## PbS4Tl2Zr in #15
r2SCAN results
cell parameter a: 15.55 Å
lattice constant b: 8.274 Å
cell parameter along the c axis: 6.828 Å
observed: a = 15.455, b = 8.214, c = 6.751 Å (on the paper's own axes)

## ZrNi2Si2 in I4/mmm, Ge substituting for Ni, 1 in 10
r2SCAN results
N(E) within ~0.4 eV of E_F: 0.428 states/eV per atom

## MnO2, slab cut parallel to the (001) plane, ~10 Å thick, outermost O replaced by Se
PBEsol results
N(E) within ~0.2 eV of E_F: 0.435 states/eV per atom
spin polarisation in the vicinity of the Fermi level: -2.53 %
maximum spin magnetic moment on a single atom: 2.577 Bohr magnetons

## Al2IrMg4Pt (11-20) in #187, 4.3 Å thick film
r2SCAN results
surface energy γ: 1.28 J/m2

## RuCo3Si8 in Fmmm, neutral Ru-on-Si antisite, 24-atom cell, from the pure elements
PET-OMat-S (machine-learned potential) results
E_f: 0.78 eV

## BaCdOPo in P63mc, (11-20) surface, 11.1 Å film
HSE06 results
surface energy γ: 0.26 J/m2

## Yb3AuIn3Ge2 in P-62m, (10-10) surface, 6.3 Å film
r2SCAN results
remark: doubtful
N(E) within ~0.2 eV of E_F: 2.981 states/eV per atom

## wurtz-stannite Ag2CdS4Sn, Zn substituting for Ag, 1/8 substitution
r2SCAN results
ΔE_sub: -0.28 eV

## Al3As3InP in #156, neutral Al vacancy (site 1 of 3), 32-atom host supercell
r2SCAN+D3(BJ)-ATM results
remark: doubtful: the moment doesn't fit the electron count, so bands are partly filled on this k-mesh
total magnetization of the cell: 1.556 Bohr magnetons
maximum spin magnetic moment on a single atom: 0.263 Bohr magnetons

## CuAl7 in Cm, Ge substituting for Al (next to 8 Al and 4 Cu), 1 in 42
PBEsol results
N(E) within ~0.4 eV of E_F: 0.349 states/eV per atom

## rutile GeO2 in #136
HSE06 results
computed widest gap in the density of states around E_F: 3.821 eV
computed occupied-unoccupied gap: 3.821 eV
observed: band gap = 4.6 eV (rutile)

## CHfMoN in #157, W substituting for Mo (3-fold site), 1/9 substitution
vdW-DF-cx results
N(E) within ~0.4 eV of E_F: 0.422 states/eV per atom

## AgKPRb in #11, neutral P vacancy, supercell size: 32 atoms, reference: pure elements
PBEsol results
remark: doubtful
E_f: 2.71 eV

## Al2AsCuSe2 in #119
r2SCAN results
direction-averaged hole mass m_h (harmonic mean): 0.449 m_e

## AlInZr2 in #139
optB88-vdW results
N(E) within ~0.2 eV of E_F: 0.705 states/eV per atom
average Fermi velocity: 4.357 10⁵ m/s

## half-Heusler RhSbTi
r2SCAN results
cell parameter a: 6.105 Å
observed: a = 6.088 Å (MgAgAs type)